{"compound": "Co3BAsO7", "space_group": "Cm", "method": "PBE+U", "magnetic moment per atom [μB per atom]": 0.00}
{"compound": "PdNi", "space_group": "R3̄m, rhombohedral", "method": "DFT (r2SCAN)", "magnetic moment per atom [μB per atom]": 0.58}
{"compound": "AuPd₆Fe", "space_group": "P4/mmm, tetragonal", "system": "(110) plane strained biaxially by +1.5%, remaining dimensions unchanged", "method": "DFT (PBEsol)", "magnetic moment per atom [μB per atom]": 0.59}
{"compound": "Mn₂AsPO₆", "system": "freestanding sheet", "method": "DFT (PBEsol)", "remark": "not the ground state", "magnetic moment per atom [μB per atom]": 1.00}
{"compound": "WTiV2O8", "space_group": "P2/m", "system": "-1.5% uniaxial strain along [001]", "method": "DFT (PBE)", "magnetic moment per atom [μB per atom]": 0.28}
{"compound": "BaMnAsCl", "space_group": "Cm", "method": "rev-vdW-DF2", "magnetic moment per atom [μB per atom]": 0.00}
{"compound": "VZrN₂", "space_group": "P3̄m1, trigonal", "method": "DFT (PBEsol)", "magnetic moment per atom [μB per atom]": 0.05}
{"compound": "Co₃SrO₄", "space_group": "Pm3̄m, cubic", "method": "LDA+U", "magnetic moment per atom [μB per atom]": 1.12}
{"compound": "gamma-elemental iron", "method": "DFT (PBE)", "remark": "not the ground state; doubtful", "magnetic moment per atom [μB per atom]": 1.05, "measured": "Fe (fcc, Fm-3m): saturation moment per atom = 2.5 μB (film, metastable fcc, epitaxial, high-spin, lattice constant 3.65 A)"}
{"compound": "TiNaNBr", "space_group": "R3m, rhombohedral", "system": "+3% isotropic strain within the (0001) plane", "method": "DFT (PBEsol)", "magnetic moment per atom [μB per atom]": 0.25}
{"compound": "PdCoFe", "space_group": "P3m1, trigonal", "system": "-1% [0001] uniaxial strain", "method": "AM05", "magnetic moment per atom [μB per atom]": 1.56}
{"compound": "SrFe2F7", "space_group": "C2", "method": "PBE+U", "magnetic moment per atom [μB per atom]": 0.00}
{"compound": "NiPtCoFe", "space_group": "Pmmm, orthorhombic", "system": "+1.6% isotropic strain within the (001) plane", "method": "SCAN", "magnetic moment per atom [μB per atom]": 1.56, "measured": "unstrained NiPtCoFe (alloy, Fm-3m): saturation moment per atom = 1.452 μB (50 K, isothermal magnetization)"}
{"compound": "NiFe₅", "space_group": "P6̄m2, hexagonal", "system": "using the Ru₅Ni cell parameters", "method": "DFT (PBEsol)", "remark": "doubtful", "magnetic moment per atom [μB per atom]": 2.00}
{"compound": "iron monoantimonide", "space_group": "P6₃/mmc, hexagonal", "method": "DFT (PBEsol)", "remark": "not the ground state", "magnetic moment per atom [μB per atom]": 0.57}
{"compound": "Na2Mn2PAs", "space_group": "P4mm", "method": "DFT (PBEsol)", "magnetic moment per atom [μB per atom]": 0.00}